MnP-type IrSi [Pnma] / HSEsol / theoretical band gap: 0.00 eV
CaMgZn2O2S2 [P3m1, No. 156], superlattice with 1/1 periodicity / TASK / theoretical band gap: 4.05 eV
ordered CuCNSe0.5S0.5 [Pm, No. 6], superlattice with 3/3 periodicity / HSE06 / theoretical band gap: 3.28 eV
Sr3Ca3SeTeS4 [C2, No. 5], superlattice with 2/2 periodicity / M08-SO / theoretical band gap: 4.65 eV
VCrN [P-31m, No. 162], superlattice with 2/2 periodicity / HSE06 / theoretical band gap: 0.00 eV
Fe2CoGa4 [I4/mmm, No. 139] / OFR2 / theoretical band gap: 0.00 eV
post-perovskite magnesium metagermanate / MS0 / theoretical band gap: 3.47 eV; vs experiment: MgGeO3 (Pbca): optical gap = 5.68 eV (polycrystal, 295 K, diffuse reflectance)
ordered Cd0.5Hg0.5Te [P4/nmm, No. 129], superlattice with 4/4 periodicity / r²SCAN / theoretical band gap: 0.00 eV
MnFeCo2Si2 [P21/c, No. 14], superlattice with 2/2 periodicity / HSE06 (remark: doubtful: the cell isn't fully relaxed) / theoretical band gap: 0.00 eV
Sr4GeSi3 [Pmm2] / HSE12s+SOC / theoretical band gap: 0.00 eV
Ba2Sr2AgAuO4F2 [C2/m], 4 + 4 superlattice / HSE06 / theoretical band gap: 3.71 eV
Sc4Cu2ZnAl [R-3m, No. 166] / HSE06 / theoretical band gap: 0.00 eV